With r²SCAN, we obtain for Pt6BeAl (Fm-3m) a volume of 14 Å³ per atom.

Calculations on RbAlTiO4 (I-4) with r²SCAN yield a volume of 18 Å³ per atom.

Calculations on TlCuMn3Se4 (Cmme) with r²SCAN yield a volume of 26 Å³ per atom.

Calculations on Ba4MnO5 (P-1) with r2SCAN+U yield a volume of 19 Å³ per atom.

With r²SCAN, we obtain for ThP2 (Pnma) a volume of 22 Å³ per atom.

With HSE, we obtain for SrLa2ON2 (Immm) a volume of 18 Å³ per atom.

Calculations on CdNi2F7 (P21/c) with r2SCAN+U yield a volume of 13 Å³ per atom.

With GGA-PBE, we obtain for RbGd2F7 (R-3m) a volume of 17 Å³ per atom.

With r²SCAN, we obtain for Li4CuF7 (F-43m) a volume of 11 Å³ per atom.

With r2SCAN+rVV10, we obtain for RbSrBrCl2 (P4/mbm) a volume of 35 Å³ per atom.

In the lab, Cs2MnSnTe4 (Fddd) shows a volume of 41.67 Å³/atom (diffraction). With r²SCAN, we obtain for Cs2MnSnTe4 (I-42m) a volume of 40 Å³ per atom.

Calculations on Sr3Er2O6 (R-3c) with r²SCAN yield a volume of 16 Å³ per atom.